NaNbS2 in P63/mmc | GGA-PBE | volume: 18.0 Å³ per atom [experiment: volume 17.81 Å³/atom (diffraction)]
CdPbTe2 in P3m1 | revPBE | volume: 43.7 Å³ per atom
B6Ni3Tb2 in Cmmm | GGA-PBE | volume: 10.6 Å³ per atom
AsSiTa in P4/nmm, +1% isotropic strain within the (001) plane | PET-OMAD-S (machine-learned potential) | volume: 16.1 Å³ per atom [experiment: unstrained AsSiTa (P4/nmm): volume 16.03 Å³/atom (diffraction)]
ordered Hf0.25Zr0.75S0.5Se1.5 in Pm, -1.5% axial strain in the [010] direction | PBE+D3(BJ) | volume: 23.5 Å³ per atom
F6HgRb2Ru in Fm-3m | GGA-PBEsol | volume: 20.9 Å³ per atom
ordered In0.75Ga0.25Sb0.5As0.5 in P-4m2 | PBE+D3 | volume: 31.0 Å³ per atom
tetragonal BaNi2As2 in I4/mmm, at 8 GPa | MACE-MPA-0 (machine-learned potential) | volume: 18.1 Å³ per atom
VWMoSi6 in Fmm2 | GGA-PBEsol | volume: 13.1 Å³ per atom
Na2Mn6AgO12 in P-3 | PBE+U | volume: 10.7 Å³ per atom
ordered NiGe0.5Si0.5 in Pmc21 | GGA-PBEsol | volume: 12.5 Å³ per atom
Sr2NbSnO6 in P4/mmm | MACE-MPA-0 (machine-learned potential) | volume: 13.9 Å³ per atom
ordered WSe0.5Te1.5 in Pm, +3% axial strain in the [010] direction | r2SCAN+D3(BJ) | volume: 25.1 Å³ per atom
Al2InP3 in Imm2 | GGA-PBE | volume: 22.6 Å³ per atom
Br4PbSr in P4/nmm | rev-vdW-DF2 | volume: 31.7 Å³ per atom
CsCl-type CoTi, -0.75% axial strain in the [111] direction | MEAM (force field) | volume: 12.4 Å³ per atom